Crystal; Space group; Case; Method; Remark; Result; experiment
Ga2B3NP4; R3m; -; DFT-r2SCAN; -; density of states within about 0.2 eV of the Fermi level 0.047 states/eV per atom; -
UCuGa; P63/mmc; -; TM; -; "density of states within about 0.2 eV of the Fermi level 1.328 states/eV per atom; spin polarisation near the Fermi level 53.48 %; largest spin moment on one atom 2.484 μB"; -
WSSe; P-6m2; +1% biaxial strain in the (0001) plane; GFN1-xTB (tight binding); doubtful: it relaxed to a cell whose proportions differ from the given one's by over 8%; volume 18.2 Å³/atom; -
N; P-1; -1.5% uniaxial strain along [010]; rev-vdW-DF2; -; electron effective mass 1.35 m_e; -
Mn-Fe-Al compound MnFe4Al3; P4/mmm; uniaxial strain ε = -1% along [001]; DFT-r2SCAN; doubtful: it relaxed to a cell whose proportions differ from the given one's by over 8%; "density of states within about 0.2 eV of the Fermi level 0.684 states/eV per atom; spin polarisation near the Fermi level -40.80 %; largest spin moment on one atom 3.142 μB; orbital moment of the most magnetic element 0.012 μB; energy relative to the unstrained cell 1.329 meV/atom; uniaxial stress, positive in tension 2.603 GPa"; -
Pt-Ni compound PtNi15; P-6m2; -; DFT (LDA); -; "density of states within about 0.4 eV of the Fermi level 1.794 states/eV per atom; spin polarisation near the Fermi level -54.37 %; largest spin moment on one atom 0.606 μB"; -
antiferrodistortive SrTiO3; -; -3% equibiaxial strain in (001); LAK; -; computed smallest direct gap 2.841 eV; unstrained SrTiO3 (perovskite, I4/mcm): band gap = 3.26 eV (single crystal, 3 K, optical absorption)
ScAuP2Se6; P-31c; -; r²SCAN-L; -; hole mass (harmonic mean over directions) 1.079 m_e; -